Simulation summary

Within LDA, tetragonal Sn5MgO6 [P4mm, #99] (under 3 GPa pressure) is found to have a computed band-gap energy of 0.22 eV.
tetragonal AlPdLa2 [P4/mmm, #123] was studied in r2SCAN (remark: doubtful: it relaxed to a cell whose proportions differ from the given one's by over 8%), where its B_0 equals 50 GPa.
Within PBEsol+DMFT, monoclinic TiSTe [P2/m, #10] is found to have a maximum long-time d-shell magnetic moment in the paramagnetic phase of 0.103 Bohr magnetons, a largest instantaneous d-electron local moment of 1.524 Bohr magnetons and a quasiparticle mass enhancement 1/Z of 1.126.
Within CAM-B3LYP, zinc-blende GaN (uniaxial strain ∥ [110]: -0.8%) is found to have a computed band-gap energy of 6.08 eV. In experiments on unstrained GaN (zincblende, F-43m), the band gap is 3.28 eV.
Within SevenNet-l3i5 (machine-learned potential), rhombohedral Pt7Ag [R-3m, #166] is found to have a mean atomic volume of 15.9 Å³/atom.
Within SevenNet-l3i5 (machine-learned potential), tetragonal Lu2NBi [P4/nmm, #129] is found to have a ΔH_f of -1.30 eV atom⁻¹.
α-CF4 [C2/c] was studied in LDA, where its computed band-gap energy equals 11.44 eV.
Within PBE0, CdZnSe2 [Pna21] is found to have a computed band-gap energy of 2.54 eV. In the lab, CdZnSe2 (alloy, F-43m) shows a band gap of 2.1 eV (experimental value quoted from Adachi's 2009 compilation).